{"compound": "orthorhombic Zr5GaBi2 intermetallic", "space_group": "No. 63", "method": "r2SCAN+rVV10", "heat of formation [eV per atom]": -0.54}
{"compound": "orthorhombic gallium titanium sulfide (Ga2TiS5)", "space_group": "No. 51", "system": "NM calculation", "method": "r2SCAN+rVV10", "heat of formation [eV per atom]": -1.00}
{"compound": "orthorhombic tantalum rhodium germanide (TaRh3Ge3)", "space_group": "No. 26", "system": "NM calculation", "method": "DFT-r2SCAN", "heat of formation [eV per atom]": -0.45}
{"compound": "orthorhombic potassium osmium beryllium hydride (KOsBeH7)", "space_group": "No. 20", "method": "DFT-r2SCAN", "heat of formation [eV per atom]": -0.25}
{"compound": "trigonal tantalum gallium carbide (TaGaC)", "space_group": "No. 156", "method": "DFT-r2SCAN", "heat of formation [eV per atom]": -0.15}
{"compound": "trigonal magnesium iron indium nitride (Mg3FeInN4)", "space_group": "No. 156", "method": "DFT-r2SCAN", "heat of formation [eV per atom]": -0.51}
{"compound": "monoclinic Fe6Zn intermetallic", "space_group": "No. 12", "method": "DFT-r2SCAN", "heat of formation [eV per atom]": 0.01}
{"compound": "cubic hafnium zirconium iron carbide (Hf25Zr6FeC32)", "space_group": "No. 221", "method": "DFT-r2SCAN", "heat of formation [eV per atom]": -0.99}
{"compound": "trigonal GaCrGeS5", "space_group": "No. 156", "method": "r2SCAN+rVV10", "heat of formation [eV per atom]": -0.56}
{"compound": "MgFe2Se4", "space_group": "P222", "method": "r2SCAN+rVV10", "heat of formation [eV per atom]": -0.60}
{"compound": "B2 YCu", "method": "DFT-r2SCAN", "heat of formation [eV per atom]": -0.22, "experimental value": "formation enthalpy = -39 kJ/mol"}
{"compound": "hexagonal copper tin tantalum telluride (Cu2SnTaTe5)", "space_group": "No. 186", "method": "r2SCAN+rVV10", "heat of formation [eV per atom]": -0.17}
{"compound": "orthorhombic tin germanide (Sn2Ge)", "space_group": "No. 62", "method": "DFT-r2SCAN", "heat of formation [eV per atom]": 0.03}
{"compound": "hexagonal lithium niobium chromium boride (LiNbCrB6)", "space_group": "No. 194", "system": "NM calculation", "method": "DFT-r2SCAN", "heat of formation [eV per atom]": -0.49}
{"compound": "Co2RuSb4", "space_group": "C2/m", "method": "r2SCAN+rVV10", "heat of formation [eV per atom]": -0.04}
{"compound": "In2TeSe5", "space_group": "P1", "method": "r2SCAN+rVV10", "heat of formation [eV per atom]": -0.40}
{"compound": "orthorhombic calcium yttrium manganese oxide (CaYMn2O6)", "space_group": "No. 26", "method": "DFT-r2SCAN", "heat of formation [eV per atom]": -2.85}
{"compound": "orthorhombic copper sulfide (Cu2S)", "space_group": "No. 36", "method": "DFT-r2SCAN", "heat of formation [eV per atom]": -0.16, "experimental value": "Cu2S (orthorhombic): formation enthalpy = -79.5 kJ/mol (298 K)"}
{"compound": "HfNi4As4", "space_group": "P-6m2", "method": "r2SCAN+rVV10", "heat of formation [eV per atom]": -0.43}
{"compound": "hexagonal zinc beryllium nitride (Zn2BeN2)", "space_group": "No. 194", "method": "DFT-r2SCAN", "heat of formation [eV per atom]": -0.32}
{"compound": "TiNbN2", "space_group": "P63/mmc", "method": "DFT-r2SCAN", "heat of formation [eV per atom]": -1.60}
{"compound": "monoclinic Sc2SeS2", "space_group": "No. 12", "method": "r2SCAN+rVV10", "heat of formation [eV per atom]": -2.13}
{"compound": "tetragonal calcium rhodium oxide (Ca2RhO4)", "space_group": "No. 139", "method": "DFT-r2SCAN", "heat of formation [eV per atom]": -2.19}
{"compound": "Pt2SiAs", "space_group": "P21/m", "method": "DFT-r2SCAN", "heat of formation [eV per atom]": -0.52}